PbZnF4 (space group Cmmm) (with the lattice vectors of CdZnF4) was studied in DFT-LDA, where its calculated band gap equals 3.01 eV.
Ca4NiMoO8 (space group Cmmm) was studied in PBE+U, where its lattice constant a equals 5.442 Å, its lattice constant b equals 12.14 Å and its lattice constant c equals 5.446 Å.
Within GGA-PBEsol, ferberite (FeWO4) (space group P2/c) (spins ferromagnetic) is found to have a net moment of 0.67 μB/atom.
Within HSE06@PBE, M'-YTaO4 ((100) biaxial strain, ε = +1%) is found to have a calculated smallest direct gap of 6.364 eV. As measured, unstrained YTaO4 (C2/c) has an optical gap of 5.0 eV (single crystal, absorption edge from Tauc plots of polarized transmittance).
MnRu3 (space group P4/mmm) was studied in GGA-PBE (remark: doubtful), where its density of states within about 0.2 eV of the Fermi level equals 1.283 states/eV per atom and its mean Fermi velocity equals 4.344 10⁵ m/s.
Within HSE06@PBE, tetragonal CsAuI3 (space group I4/mmm) (+2.4% biaxial strain in the (100) plane, other dimensions held) is found to have a calculated band gap of 1.30 eV. As measured, unstrained CsAuI3 (mixed-valence double perovskite, I4/mmm) has a band gap of 1.31 eV (direct).
t-HfO2 (P = 12 GPa) was studied in GGA-PBEsol (remark: without LO-TO splitting), where its top optical phonon equals 714 cm-1. Experimentally, HfO2 (monoclinic, P21/c) at ambient pressure has a highest zone-centre phonon of 774 cm⁻¹ (highest Raman-active mode, Raman spectroscopy).
Mo2S3Se (space group P3m1) (+1.2% uniaxial deformation along [1-100]) was studied in PBE+D3(BJ), where its mean transverse strain equals -0.214 %.
Within GGA-PBEsol, Al4PAs3 (space group Pm) is found to have a bulk modulus of 76 GPa.
Within DFT-LDA, CoBr2 (space group P-3m1) is found to have a net moment of 1.00 μB/atom.
Within GGA-PBE, Cd3Hg2S3Se2 (space group R3m) ((0001) biaxial strain, ε = -1%) is found to have a lowest optical phonon at the zone centre (negative if imaginary) of 18.71 cm⁻¹.
SnSiO4 (space group C2) (-1% uniaxial deformation along [100]) was studied in PET-OMat-S (machine-learned potential), where its energy relative to the unstrained cell equals 0.202 meV/atom and its uniaxial stress, positive in tension equals -0.343 GPa.